Simulation summary

Q: What does PBEsol+SOC give for MnPd in P4/mmm, tetragonal (ε_biax = +3% in the (001) plane) (remark: not the ground state)?
A: The largest single-site spin moment (m_max) is 3.881 Bohr magnetons and the maximum on-site orbital magnetic moment (absolute value) is 0.029 Bohr magnetons.
In the lab, unstrained MnPd (CuAuI type, P4/mmm) shows an ordered moment of 4.4 μB (for Mn, 298 K, neutron diffraction).

Q: What does r2SCAN give for CdMn2SSe2 in Imm2 (remark: not the ground state)?
A: The mean atomic volume is 25.6 Å³ per atom.

Q: What does PBEsol give for GaAl2B2P5 in R3m, rhombohedral?
A: The formation energy is -0.24 eV atom⁻¹.

Q: What does EAM (force field) give for FeCoAl2 in P4/mmm, tetragonal (P4/mmm atomic arrangement with 67% mixed pairs)?
A: The mean atomic volume is 13.2 Å³ per atom.

Task: estimate the rev-vdW-DF2 result for Sc2SeTe2 in R3m, rhombohedral (ε_biax = +1.2% in the (0001) plane).
Answer: electron band mass 0.53 mₑ

Task: estimate the r2SCAN result for K2TcF6 in P-3m1, trigonal (in the Ag2TcF6 lattice) (remark: doubtful: the average over energy may be far from the value at the Fermi level itself, and can even change the other way).
Answer: electronic density of states near the Fermi level (within about 0.2 eV) 1.653 states/eV per atom

Task: estimate the BLYP result for Ba3As2S8 in P-3m1, trigonal (ε_biax = +1.5% in the (0001) plane).
Answer: electron band mass 0.42 mₑ

Task: estimate the HSE06 result for CrWN2 in Cm (-2.25% biaxial strain in the (001) plane).
Answer: calculated VBM–CBM gap 0.00 eV

Q: What does PBEsol give for URh2Si2 in P4/nmm?
A: The formation energy is -0.76 eV atom⁻¹.

Q: What does r2SCAN give for BaNi2Si in P63/mmc, hexagonal?
A: The bulk modulus is 81 GPa.

Q: What does PBEsol give for Cs2Zn2SbP in P-6m2, hexagonal (P-6m2 atomic arrangement with 50% mixed pairs)?
A: The formation energy is -0.36 eV atom⁻¹.

Q: What does HSE12s give for SO2 in Aea2, orthorhombic (P = 3 GPa)?
A: The electron band mass is 1.80 mₑ.

Task: estimate the LDA result for PbZrO3 in P4mm.
Answer: harmonic mean of the directional hole effective masses 0.538 mₑ

Q: What does LDA (VWN) give for NbSnS2Se2 in P-3m1, trigonal (ε_biax = +1% in the (0001) plane)?
A: The electronic density of states near the Fermi level (within about 0.2 eV) is 0.398 states/eV per atom.

Task: estimate the PET-OMAD-S (machine-learned potential) result for Cu7Cd in Fm-3m, cubic (in the Cu7In lattice).
Answer: polycrystalline longitudinal elastic wave velocity v_l 4.540 km/s, transverse acoustic velocity v_T in polycrystalline form 2.218 km/s and Debye temperature Θ_D from the average sound velocity 319.1 K

Q: What does GLLB-SC give for Ca2ZrSnS6 in P21/c, monoclinic (ε_biax = +1.6% in the (001) plane)?
A: The calculated lowest direct bandgap is 1.504 eV.

Task: estimate the SCAN result for KAu2As in Cmcm, orthorhombic.
Answer: calculated lowest direct bandgap 1.056 eV

Q: What does HSE06 give for KBaHgSb in P42/mmc, tetragonal?
A: The median photon energy of the optical transitions is 2.199 eV.

Q: What does HISS give for Co3Pt4Cu5 in P3m1, trigonal (under uniaxial strain of +0.75% in the [11-20] direction)?
A: The calculated VBM–CBM gap is 0.00 eV.

Task: estimate the r2SCAN result for UNiSn5 in P4/mmm, tetragonal.
Answer: electronic density of states near the Fermi level (within about 0.2 eV) 0.645 states/eV per atom, spin polarisation near the Fermi level 14.85 % and largest single-site spin moment (m_max) 2.536 Bohr magnetons

Q: What does HSEsol give for AgCd2AlSe4 in P1 (P1 order with 58% unlike pairs)?
A: The calculated VBM–CBM gap is 0.93 eV.

Q: What does r2SCAN give for Sr2SnO4 in P42/ncm, tetragonal (under uniaxial strain of +1% in the [001] direction, other dimensions fixed)?
A: The median photon energy of the optical transitions is 9.309 eV, the strain energy is 0.878 meV atom⁻¹ and the stress along the uniaxial loading direction (positive for tension) is 2.181 GPa.

Task: estimate the HSE06 result for Zr5TaRu8Ga2 in P2/m, monoclinic.
Answer: electronic density of states near the Fermi level (within about 0.4 eV) 0.224 states/eV per atom

Q: What does SevenNet-l3i5 (machine-learned potential) give for Pd3Cu3Au2 in Cmmm, orthorhombic (ε_biax = +2% in the (001) plane)?
A: The strain energy is 4.090 meV atom⁻¹ and the average in-plane stress (σ_xx + σ_yy)/2 (tensile > 0) is 2.057 GPa.

Q: What does revTPSS give for WCr4Al in F-43m, cubic?
A: The formation energy is -0.02 eV atom⁻¹.

Q: What does GLLB-SC give for C2I6Se in P21/m, monoclinic (P = 3 GPa)?
A: The electron band mass is 0.28 mₑ.

Q: What does HSE06 give for CaAg2SnS4 in I-42m, tetragonal?
A: The calculated lowest direct bandgap is 2.166 eV and the harmonic mean of the directional hole effective masses is 0.641 mₑ.

Task: estimate the PBEsol result for alpha-MoB (under uniaxial strain of +1% in the [001] direction).
Answer: calculated VBM–CBM gap 0.00 eV
In experiments on unstrained MoB (α, I41/amd), the band gap is 0 eV (metallic, no gap).

Task: estimate the HSE06 result for YCrPd6 in P4/mmm, tetragonal (remark: not the ground state).
Answer: electronic density of states near the Fermi level (within about 0.2 eV) 0.506 states/eV per atom, spin polarisation near the Fermi level 18.81 % and largest single-site spin moment (m_max) 3.565 Bohr magnetons

Task: estimate the PBEsol result for Ba2UMnO6 in Fm-3m, cubic.
Answer: mean atomic volume 14.5 Å³ per atom

Q: What does GW (G0W0 from r2SCAN) give for cubic Cs2AgBiCl6 (ε_biax = -2.25% in the (001) plane)?
A: The calculated VBM–CBM gap is 3.30 eV.
As measured, unstrained Cs2AgBiCl6 (cubic double perovskite, Fm-3m) has a band gap of 2.77 eV (powder, optical absorption).

Task: estimate the r2SCAN result for RhAl3 in P63/mmc.
Answer: theoretical density 5.036 g/cc, mean nearest-neighbor separation 2.501 Å, a-axis length 4.253 Å, lattice constant c 7.739 Å and ⟨d⟩ from the Rh site to its 11 NNs 2.654 Å